Calculated properties

Compound, Space group, Case, Method, Remark, Result, experiment
zinc-blende ZnSe, -, "(110) face, 10.0 Å thick film", DFT-r2SCAN, -, surface energy 0.43 J/m2, "surface energy 0.6 J/m² ((110) face, fracture energy, fracture experiments)"
tetragonal YThN2, P4/mmm, -, DFT-r2SCAN, -, theoretical band gap 0.00 eV, -
rock-salt NaF, Fm-3m, "neutral Li interstitial, 32-atom cell, F-rich", DFT (LDA), doubtful: it includes the strain energy of another functional's geometry, formation energy 1.49 eV, -
cubic ordered K0.5Li0.5Ti2O4, F-43m, "neutral vacant oxygen site (Va(O)) (4-fold site), 28-atom supercell", DFT-PBE, -, density of states within about 0.4 eV of the Fermi level 0.454 states/eV per atom, -
hexagonal VNb2CN2, P-6m2, -, DFT-PBE, -, density of states within about 0.4 eV of the Fermi level 0.431 states/eV per atom, -
hexagonal tungsten monophosphide, P-6m2, "(11-20) face, 11.3 Å thick film", PET-OMAD-S (machine-learned potential), -, surface energy 2.47 J/m2, -
orthorhombic Sr3HfNb2O9, Cmmm, -, DFT-PBEsol, -, theoretical band gap 0.00 eV, -
tetragonal VTaC2, P4/mmm, "(110) face, 8.7 Å thick film", DFT-r2SCAN, -, work function 3.77 eV, -
YScIn2N4, Cm, "(010) surface, 8.3 Å film", DFT-r2SCAN, doubtful: it includes the strain energy of another functional's geometry, surface energy 2.22 J/m2, -
alpha-Ga2O3, R-3c, -, HSE06@PBE, -, theoretical smallest direct gap 4.148 eV, smallest direct gap 5.3 eV (α (corundum))
monoclinic InGa2Al3As6, Cm, "(010) face, 12.2 Å thick film", HSE06@PBE, -, ionization potential 5.51 eV, -
tetragonal LaCu2Si2, I4/mmm, "(100) face, 8.2 Å thick film", DFT-r2SCAN, -, density of states within about 0.2 eV of the Fermi level 0.444 states/eV per atom, -
rhombohedral moly disulfide, -, -, DFT (LDA), -, theoretical band gap 0.68 eV, -
Sc2InAlN4, P3m1, -, DFT-PBE, -, formation energy -1.09 eV/atom, -
rhombohedral cadmium tin diarsenide, R-3m, "(11-20) face, 6.0 Å thick film", DFT (LDA), -, work function 4.74 eV, -
trigonal ordered Cd0.5Zn0.5Te, P3m1, "aluminum at the cadmium position (Al(Cd)) (site 3 of 3), substituted fraction x = 1/9", DFT (LDA), doubtful: it includes the strain energy of another functional's geometry, substitution energy 0.85 eV, -
tetragonal Ta4Zn5, I4/mmm, "silver at the zinc position (Ag(Zn)) (12-fold site), with 10% silver", DFT-PBE, -, lattice constant a 9.297 Å; lattice constant c 3.455 Å; mean distance from the doped site to its 12 nearest neighbours 2.928 Å; change in volume per atom 1.162 %, -
white tin (elemental tin), -, "(110) face, 12.6 Å thick film", DFT-PBE, -, mean distance to the nearest neighbour 3.048 Å; distance between the film's outermost nuclei 10.54 Å; shortest distance between two atoms 3.029 Å, -
wurtzite CdTe, P63mc, "(11-20) surface, 9.3 Å film", HSE06@PBE, -, theoretical band gap 2.20 eV, "CdTe (P63mc): band gap 1.47 eV (film, UV-Vis absorption)"
TaWMo3P5, P3m1, "As substituting for P (site 4 of 5), 1 in 20", DFT-PBE, -, density of states within about 0.4 eV of the Fermi level 0.400 states/eV per atom, -
monoclinic VNbO5, P2/m, -, DFT-PBEsol, -, formation energy -2.45 eV/atom, -
rhombohedral Sr5Al9, R-3m, "neutral vacant strontium site (Va(Sr)) (18-fold site), 28-atom supercell", DFT-PBE, -, density of states within about 0.4 eV of the Fermi level 0.493 states/eV per atom, -
trigonal ordered InP0.5Sb0.5, P3m1, "neutral antisite antimony on the indium sublattice (Sb(In)) (next to 3 P and 1 Sb), pure-element reservoirs, 36-atom supercell", PET-OMAD-S (machine-learned potential), -, formation energy 1.28 eV, -
MgSnAs2, R3m, -, SevenNet-l3i5 (machine-learned potential), without LO-TO splitting, highest zone-center phonon 272 cm-1, -